Simulation summary

R8 Ge, external pressure of 2.5 GPa by PBE -> calculated energy band gap 0.00 eV
PbK2SiTe4 (space group No. 12), (001) in-plane biaxial strain of +1.5% by PBE -> calculated energy band gap 0.00 eV
NaOH (space group No. 160) by PBEsol+D3 -> calculated energy band gap 3.49 eV
Pt6GeSi2 (space group No. 189), [11-20] axis strained uniaxially by -3% by BLYP -> calculated energy band gap 0.00 eV
Hf5S3Se7 (space group Cm) by HSE06@PBE -> calculated energy band gap 1.22 eV
Pb6ZnSe7 (space group R-3m) by HSE06 -> calculated energy band gap 0.42 eV
In5CuSe8 (space group No. 111) by HSEsol -> calculated energy band gap 1.02 eV; vs measured: In5CuSe8 (P-42m): band gap 1.32 eV (film)
β′-MoO3 (space group No. 14), +1% (001) biaxial strain, out-of-plane dimension fixed by PBEsol -> calculated energy band gap 1.26 eV; vs measured: unstrained MoO3 (Pnma): band gap 2.8 eV (powder, diffuse reflectance)
MoWZr (space group No. 74), (001) in-plane biaxial strain of +1% by LDA (VWN) -> calculated energy band gap 0.00 eV
ZnCdSc4O8 (space group F-43m), on the lattice of ZnCdIn4O8 by rSCAN -> calculated energy band gap 3.33 eV
ordered W0.5Mo0.5S1.5Se0.5 (space group No. 156), (0001) in-plane biaxial strain of +1.6% by PBE+D3(BJ) (remark: doubtful: the gap is so narrow that the bands may be crossed or inverted) -> calculated energy band gap 0.14 eV
ordered Ga0.5Al1.5O3 (space group No. 148) by PBE+D3 -> calculated energy band gap 4.56 eV; vs measured: Ga0.5Al1.5O3 (alloy, R-3c): band gap 7.88 eV (film, XPS energy-loss onset)
ScI3 (space group P-31m) by HSE06 -> calculated energy band gap 2.85 eV
GeP, ultrathin sheet by PBEsol -> calculated energy band gap 1.56 eV
GaScYN3 (space group No. 156) by HSE06 -> calculated energy band gap 1.71 eV
L10 FeNi (space group No. 123), [100] axis strained uniaxially by +1.5% by LDA (VWN) -> calculated energy band gap 0.00 eV